crystal, symmetry, case, theory, computed energy band gap [eV], experiment
Bi5SbWO12, P1, -, HSE06 hybrid DFT, 3.24, -
triclinic BaAu2SiTe3Se, P1, under uniaxial strain of -1.6% in the [100] direction, evGW0@r2SCAN, 1.59, -
ZrTa3Ge4Te4, I4mm, -, rVV10, 0.00, -
Ta2O5, Pmmn, -3% uniaxial strain along [010], HSE06 hybrid DFT, 3.99, Ta2O5 (phase not stated): band gap 4.0 eV (n-type)
tetragonal Pt8NiPd, P4/m, ε_biax = +1.6% in the (001) plane, HSE06 hybrid DFT, 0.00, -
cubic CsSrIrH6, F-43m, -, HSE06 hybrid DFT, 4.23, -
orthorhombic Au5Tl, Cmmm, -, HISS, 0.00, -
rhombohedral silver nitrate (AgNO3), R-3c, "[0001], [11-20] shear strain component = +3%", HSE06 hybrid DFT, 3.35, -
Lu3H3I2ClBr3, Cm, -, HSE06+D3(BJ), 4.29, -
monoclinic CsNaZnO2, C2/c, -, DD-RSH-CAM, 5.51, -
trigonal SrZn2P2, P-3m1, at 12 GPa, HSE06@PBE, 1.36, "SrZn2P2 (P-3m1) at ambient pressure: band gap 1.7 eV (powder, diffuse reflectance)"
quaternary Heusler MnCoNiSn, F-43m, -1% biaxial strain in the (001) plane, HSE06 hybrid DFT, 0.00, -
orthorhombic Sc2S2Te, Immm, ε_biax = +3% in the (100) plane, GW (G0W0@HSE06), 2.01, -
tetragonal Ta2V2WMo, P4mm, at the lattice parameters of Ta2V2WCr, HISS, 0.00, -
monoclinic SnMoTe4, Cm, -, HSE06 hybrid DFT, 0.00, -
tetragonal RbK2TaSe4, I-42m, -, evGW0@r2SCAN, 4.30, -